Calculated properties

Q: What does HISS+SOC give for CsHg [Pm-3m]?
A: The electronic density of states near the Fermi level (within about 0.2 eV) is 1.040 states/eV per atom and the average band velocity magnitude at E<sub>F</sub> is 4.581 10⁵ m/s.

Q: What does PET-OMAD-S (machine-learned potential) give for Ga<sub>4</sub>CuNi<sub>5</sub> [P4/mmm] (-1.6% biaxial strain in the (001) plane)?
A: The average volume per atom is 11.6 Å³ per atom.

Task: estimate the HSE06+D3(BJ) result for Bi2Te3-type In<sub>2</sub>Te<sub>3</sub>.
Answer: calculated bandgap energy 0.00 eV
In experiments on In2Te3 (sphalerite, high-temperature, F-43m), the band gap is 1.0 eV (298 K, approximate).

Task: estimate the DFT-LDA result for CoMn<sub>5</sub> [P-62m] (remark: doubtful: it includes the strain energy of another functional's geometry).
Answer: ΔE<sub>f</sub> -0.07 eV/atom

Q: What does LAK give for Cd<sub>2</sub>Zn<sub>2</sub>S<sub>2</sub>SeTe [Ama2]?
A: The direction-averaged hole mass m<sub>h</sub> (harmonic mean) is 0.332 mₑ.

Task: estimate the r²SCAN result for RbAlSe2O8 [P-3m1] (at 8 GPa).
Answer: calculated direct gap E<sub>g</sub>,dir 4.098 eV

Task: estimate the r²SCAN result for Ni<sub>2</sub>Pt<sub>5</sub> [I4/mmm] (+1.5% uniaxial strain along [110], other dimensions held).
Answer: electronic density of states near the Fermi level (within about 0.2 eV) 1.197 states/eV per atom, spin polarization P close to the Fermi level -28.95 % and largest on-site spin moment 0.839 μB

Task: estimate the vdW-DF-cx result for Ca2GeO4 [I4/mmm] (at 16 GPa).
Answer: average volume per atom 10.8 Å³ per atom
Experimentally, Ca2GeO4 (Pnma) at ambient pressure has a volume of 14.46 Å³/atom (295 K, diffraction).

Q: What does rVV10 give for W<sub>2</sub>NbS<sub>6</sub> [Cm]?
A: The average volume per atom is 18.9 Å³ per atom.

Q: What does HSE give for HfCuSi [P63/mmc] (remark: without LO-TO splitting)?
A: The highest phonon wavenumber at q = 0 (without LO–TO splitting) is 384 1/cm.

Task: estimate the GLLB-SC result for thiogallate-type Al<sub>2</sub>CdSe<sub>4</sub> (remark: doubtful).
Answer: direction-averaged hole mass m<sub>h</sub> (harmonic mean) 0.521 mₑ

Task: estimate the HSE result for Sr<sub>3</sub>Al<sub>3</sub>Ge<sub>2</sub>TaO<sub>14</sub> [P321] (remark: doubtful).
Answer: direction-averaged hole mass m<sub>h</sub> (harmonic mean) 2.854 mₑ

Q: What does r²SCAN give for Nb2Co4Pt3 [P-3m1] (remark: doubtful: the cell is unstable against strain in DFT)?
A: The G<sub>VRH</sub> is 57.66 GPa, the VRH Young's modulus is 158.9 GPa, the C11 is 369.5 GPa, the C12 is 162.5 GPa, the C13 is 118.0 GPa and the C33 is 421.4 GPa.

Task: estimate the SOGGA11-X result for C<sub>18</sub>Cl<sub>12</sub> [C2/c].
Answer: calculated bandgap energy 4.27 eV

Q: What does PET-OMat-S+D3(BJ) (machine-learned potential) give for Bi<sub>3</sub>SbS<sub>2</sub>Te<sub>4</sub> [R3m]?
A: The average volume per atom is 30.3 Å³ per atom.

Task: estimate the MACE-MPA-0 (machine-learned potential) result for RuNb<sub>11</sub> [Immm].
Answer: G<sub>VRH</sub> 28.58 GPa, VRH Young's modulus 81.76 GPa, ν (Hill average) 0.430, longitudinal wave speed c<sub>L</sub> in a polycrystal 5.163 km/s, aggregate shear-wave velocity V<sub>S</sub> 1.806 km/s and elastic-constant Debye temperature T<sub>D</sub> 234.4 K